[SevenNet-0 (machine-learned potential)] Ti2GeSiO8 (I-4): lowest optical phonon at the zone centre (negative if imaginary) = 103.3 cm⁻¹
[optB88-vdW] Hf2Zr2CN3 (No. 156): density of states within about 0.2 eV of the Fermi level = 0.260 states/eV per atom
[MACE-MPA-0 (machine-learned potential)] Ta3Ir4Co (No. 123): volume = 15.4 Å³/atom
[DFT (LDA)] B2 IrAl (remark: doubtful): mean Fermi velocity = 3.966 10⁵ m/s
[DFT-PBEsol] OsTlBr6 (No. 166), on the lattice of OsTlCl6: mean distance to the nearest neighbour = 2.528 Å, mean distance from the Br site to its first shell of neighbours = 2.417 Å
[DFT-r2SCAN] Li2AlGaSSe3 (No. 1): electron effective mass = 0.34 m_e
[DFT-r2SCAN] Ti6Nb3FeRu2 (No. 65), -3% uniaxial strain along [100]: lattice constant a = 4.177 Å, lattice constant b = 13.14 Å, lattice constant c = 6.845 Å, density = 7.284 g/cm³, mean distance to the nearest neighbour = 2.638 Å, shortest distance from Ru to its first shell of neighbours = 2.579 Å
[DFT-PBEsol] reidite (ZrSiO4) (I41/a), +0.75% biaxial strain in the (110) plane: hole mass (harmonic mean over directions) = 1.528 m_e, energy relative to the unstrained cell = 1.238 meV/atom, mean in-plane stress, positive in tension = 3.046 GPa
[PBEsol+D3(BJ)] Ca2SnO4 (No. 55), +1.5% biaxial strain in the (010) plane: energy relative to the unstrained cell = 4.212 meV/atom, mean in-plane stress, positive in tension = 3.452 GPa
[PBEsol+DMFT] SrCu3Ge4O12 (No. 204), -1% biaxial strain in the (001) plane: calculated band gap = 3.27 eV
[DFT-PBEsol] La2NiGa10 (I4/mmm), +3% biaxial strain in the (100) plane (remark: doubtful): energy relative to the unstrained cell = 10.77 meV/atom
[DFT (LDA)] Fe4CoPd2Ni (I4/mmm), +2.4% biaxial strain in the (001) plane: magnetic moment = 1.69 μB/atom
[HISS+SOC] InSb (No. 187), on the lattice of InBi: calculated band gap = 0.00 eV [experiment: unstrained InSb (F-43m): band gap 0.16 eV]
[PBEsol+SOC] LaCu3Al2 (No. 191) (remark: doubtful: it includes the strain energy of another functional's geometry): formation energy = -0.30 eV/atom
[DFT-PBEsol] Ag2Cd3Sn (No. 12): formation energy = 0.01 eV/atom
[DFT-PBEsol] ZnHg2S3 (No. 9): formation energy = -0.38 eV/atom